DFT results

Within SevenNet-l3i5 (machine-learned potential), VHf2TaO8 (space group P2/m) is found to have a lowest optical phonon at the zone centre (negative if imaginary) of -93.61 cm⁻¹.
bismuth monophosphide (BiP) (space group R3m) was studied in PET-OMat-S (machine-learned potential), where its volume equals 26.3 Å³ per atom.
CrFePd2P2 (space group P-62m) was studied in PBE, where its magnetic moment equals 0.85 μB per atom.
Within LDA, Pb2ZrSnO6 (space group P4mm) is found to have a formation energy of -2.29 eV per atom.
Within PBE, HfVO4 (space group P-4m2) is found to have a largest spin moment on one atom of 1.216 μB.
Within optB88-vdW, Zr5Al2C3 (space group R-3m) (+1.5% uniaxial strain along [11-20]) is found to have a density of states within about 0.2 eV of the Fermi level of 0.300 states/eV per atom.
Within r2SCAN, LaLuAl2O6 (space group I-42m) (under biaxial strain of +2% in the (001) plane) is found to have a lattice constant a of 5.362 Å, a lattice constant c of 7.421 Å, a density of 7.221 g/cm³, a mean distance to the nearest neighbour of 1.995 Å, a shortest distance from La to its first shell of neighbours of 2.473 Å and a longest distance from La to its first shell of neighbours of 2.882 Å.
Within PET-OMAD-S (machine-learned potential), PbGe3 (space group P3m1) (remark: without LO-TO splitting) is found to have a highest zone-center phonon of 240 cm⁻¹.
Within LDA, HfNbSn2S8 (space group Cm) is found to have a volume of 20.9 Å³ per atom.
Within PBE, Cd7Se2Te5 (space group R3m) (at the lattice parameters of Hg7Se2Te5) (remark: doubtful: the gap is so narrow that the bands may be inverted) is found to have an electron effective mass of 0.04 electron masses.
Within PBEsol, PbCaSb4O12 (space group P-31m) is found to have a volume of 14.0 Å³ per atom.
Experiment gives unstrained TlO4Cl (F-43m) a volume of 18.36 Å³/atom (diffraction). Within LDA, TlO4Cl (space group F-43m) (+1.5% biaxial strain in the (001) plane) is found to have a volume of 16.4 Å³ per atom.
Within PBEsol, ordered PtGe0.25Si0.75 (space group Pmn2_1) (ε_biax = +3.6% in the (010) plane, all other strains zero) is found to have a density of states within about 0.4 eV of the Fermi level of 0.281 states/eV per atom, an energy relative to the unstrained cell of 44.53 meV/atom and a mean in-plane stress, positive in tension of 11.74 GPa.
SnGeSeTe (space group P4/mmm) was studied in PET-MAD-S 1.6 (machine-learned potential), where its volume equals 27.3 Å³ per atom.
When unstrained InP (F-43m) is measured, the band gap is 1.35 eV (300 K). indium monophosphide (InP) (under biaxial strain of -1.5% in the (001) plane) was studied in PBE, where its calculated band gap equals 0.71 eV.
Within PBEsol, copper (Cu) (under biaxial strain of +2% in the (001) plane) (remark: doubtful) is found to have a mean in-plane stress, positive in tension of 2.292 GPa.
Cd2Bi2S4IBr (space group Cm) was studied in r2SCAN, where its calculated band gap equals 2.10 eV.
In the lab, SrBi2Ta2O9 (I4/mmm) at ambient pressure shows a volume of 13.85 Å³/atom (diffraction). strontium bismuth tantalum oxide (SrBi2Ta2O9) (space group I4/mmm) (pressure: 2 GPa) was studied in PBEsol, where its volume equals 13.1 Å³ per atom.
GeBi4Te7 (space group P-3m1) (pressure: 4 GPa) was studied in GFN1-xTB (tight binding), where its volume equals 27.5 Å³ per atom.
HfSiC2 (space group P6_3mc) was studied in SevenNet-l3i5+D3(BJ) (machine-learned potential), where its shear modulus (Hill average) equals 51.73 GPa, its Young's modulus (Hill average) equals 140.5 GPa, its elastic constant C11 equals 274.6 GPa, its elastic constant C12 equals 122.7 GPa, its elastic constant C13 equals 105.8 GPa and its elastic constant C33 equals 268.8 GPa.
Within PET-MAD-S 1.6 (machine-learned potential), ordered Si0.5Ge0.5 (space group P-3m1) (at the lattice parameters of SiSn) is found to have an elastic constant C44 of 35.21 GPa, a Poisson's ratio (Hill average) of 0.024, a longitudinal speed of sound in a polycrystal of 4.992 km/s, a transverse speed of sound in a polycrystal of 3.487 km/s and an elastic Debye temperature of 376.0 K.
When unstrained SiO2 (hexagonal, P3121) is measured, the band gap is 8.9 eV (direct). high quartz (silicon(IV) oxide) (+1.5% strain along the [1-100] axis, no transverse cell relaxation) was studied in HSE06, where its calculated band gap equals 7.44 eV.
CoAg (space group R-3m) (uniaxial [0001] strain of +0.75%) was studied in PBEsol, where its magnetic moment equals 0.85 μB per atom.
When CdTe (P63mc) is measured, the band gap is 1.47 eV (film, UV-Vis absorption). Within r2SCAN+rVV10, hexagonal cadmium(II) telluride (under biaxial strain of +1% in the (0001) plane) is found to have a calculated smallest direct gap of 1.045 eV.